First-principles data

With r2SCAN-L, we obtain for TaWN in P31m a density of states within about 0.2 eV of the Fermi level of 0.486 states/eV per atom.
Calculations on rhombohedral chromium(III) selenide in R-3c, No. 167 with DFT (LDA) yield a density of states within about 0.2 eV of the Fermi level of 0.142 states/eV per atom, a spin polarisation near the Fermi level of 84.03 % and a largest spin moment on one atom of 2.925 μB. Experimentally, Cr2Se3 (R-3) has an ordered moment of 2.6 μB (for Cr, 6.5 K, quoted from the magnetic structure study of Adachi et al.).
Calculations on Ge2Si3C3 in P3m1 (+3% shear strain between [11-20] and [1-100]) with DFT-HSE06 yield a density of states within about 0.2 eV of the Fermi level of 0.204 states/eV per atom, an energy relative to the unstrained cell of 4.612 meV/atom and a shear stress of 3.586 GPa.
With DFT-HSE06, we obtain for trigonal LaScNi2Sn2 in P-3m1, No. 164 (shear strain of +0.75% between the [11-20] and [0001] directions) a density of states within about 0.2 eV of the Fermi level of 0.316 states/eV per atom, an energy relative to the unstrained cell of 0.172 meV/atom and a shear stress of 0.359 GPa.
Calculations on trigonal HfNbS2Te2 in P3m1, No. 156 with DFT (LDA) yield a density of states within about 0.2 eV of the Fermi level of 0.578 states/eV per atom.
Calculations on tetragonal AgCuGa2 in I4/mmm, No. 139 with HISS yield a density of states within about 0.2 eV of the Fermi level of 0.255 states/eV per atom and a mean Fermi velocity of 13.19 10⁵ m/s.
With AM05, we obtain for tetragonal Sr4Zn in I4/mmm, No. 139 a density of states within about 0.2 eV of the Fermi level of 0.744 states/eV per atom.
With DFT-PBEsol, we obtain for rhombohedral Ga4AlN2As3 in R3m, No. 160 ((0001) plane strained biaxially by -0.5%) a density of states within about 0.2 eV of the Fermi level of 0.121 states/eV per atom, an energy relative to the unstrained cell of 0.479 meV/atom and a mean in-plane stress, positive in tension of -0.871 GPa.
With DFT-HSE06, we obtain for tetragonal In2PdNi in P4/mmm, No. 123 a density of states within about 0.2 eV of the Fermi level of 0.326 states/eV per atom and a mean Fermi velocity of 9.525 10⁵ m/s.
Calculations on monoclinic Ru2TiMoSi4 in Pm, No. 6 with DFT-HSE06 yield a density of states within about 0.2 eV of the Fermi level of 0.206 states/eV per atom.
Calculations on tetragonal NiIn6 in P4/mmm, No. 123 with DFT-r2SCAN yield a density of states within about 0.2 eV of the Fermi level of 0.467 states/eV per atom.
Calculations on ZrTi2Al4 in I4/mmm with DFT-HSE06 yield a density of states within about 0.2 eV of the Fermi level of 0.508 states/eV per atom, a shear modulus (Hill average) of 79.08 GPa, a Young's modulus (Hill average) of 194.4 GPa, an elastic constant C11 of 212.7 GPa, an elastic constant C12 of 101.3 GPa and an elastic constant C13 of 60.00 GPa.
Calculations on HfIn3N4 in Pm-3m with DFT (LDA) yield a density of states within about 0.2 eV of the Fermi level of 0.262 states/eV per atom.
Calculations on trigonal Zr3TiBi2Sb2 in P3m1, No. 156 with DFT (LDA) yield a density of states within about 0.2 eV of the Fermi level of 0.408 states/eV per atom.
With r2SCAN-L, we obtain for orthorhombic hafnium monosilicide in Pnma, No. 62 (constrained to the TiSi lattice) a density of states within about 0.2 eV of the Fermi level of 0.189 states/eV per atom.
Calculations on tetragonal CoAl3 in P4/mmm, No. 123 with WC yield a density of states within about 0.2 eV of the Fermi level of 0.457 states/eV per atom and a mean Fermi velocity of 5.784 10⁵ m/s.
With DFT (LDA), we obtain for cubic InPd2Cu in Fm-3m, No. 225 a density of states within about 0.2 eV of the Fermi level of 0.400 states/eV per atom and a mean Fermi velocity of 8.060 10⁵ m/s.
Calculations on orthorhombic MgCu3B in Amm2, No. 38 with HISS yield a density of states within about 0.2 eV of the Fermi level of 0.250 states/eV per atom.
With DFT-r2SCAN, we obtain for L10 iron platinum (at 6 gigapascals) a density of states within about 0.2 eV of the Fermi level of 0.590 states/eV per atom, a mean Fermi velocity of 5.575 10⁵ m/s, a spin polarisation near the Fermi level of -54.53 % and a largest spin moment on one atom of 3.263 μB. Experimentally, FePt (P4/mmm) has an ordered moment of 2.8 μB (for Fe, by neutron diffraction, on a bulk sample).
With HISS, we obtain for monoclinic Ag2Al5 in C2/m, No. 12 a density of states within about 0.2 eV of the Fermi level of 0.272 states/eV per atom.
Calculations on tetragonal dicobalt boride in I4/mcm, No. 140 ((001) plane strained biaxially by -0.8%) with DFT-r2SCAN yield a density of states within about 0.2 eV of the Fermi level of 0.447 states/eV per atom, a spin polarisation near the Fermi level of -44.70 %, a largest spin moment on one atom of 1.424 μB, an energy relative to the unstrained cell of 1.658 meV/atom and a mean in-plane stress, positive in tension of -4.105 GPa. As measured, unstrained Co2B (tetragonal CuAl2-type, I4/mcm) has an ordered moment of 0.8 μB (for Co).
With DFT-HSE06, we obtain for B2 NiMn a density of states within about 0.2 eV of the Fermi level of 0.134 states/eV per atom, a spin polarisation near the Fermi level of 100 % and a largest spin moment on one atom of 4.072 μB.
With MS-PBEl, we obtain for rhombohedral InGa4As2Sb3 in R3m, No. 160 (+1.5% [0001] uniaxial strain, lateral dimensions fixed) a density of states within about 0.2 eV of the Fermi level of 0.027 states/eV per atom.
With rSCAN, we obtain for orthorhombic ZrNb3CN3 in Amm2, No. 38 a density of states within about 0.2 eV of the Fermi level of 0.284 states/eV per atom.